DFT results

VMoCr2N4 (P3m1), (0001) biaxial strain, ε = +0.8% / r2SCAN+rVV10 / DOS near E_F (about ±0.2 eV): 0.517 states/eV per atom / total energy per atom referenced to zero strain: 2.467 meV per atom / mean in-plane normal stress in the tension-positive convention: 5.682 GPa
Bi2SrO6 (P-31m), (10-10) biaxial strain, ε = +4.5% / vdW-DF-cx / volume: 17.5 Å3/atom; vs lab value: unstrained Bi2SrO6 (P-31m): volume 15.77 Å³/atom (diffraction)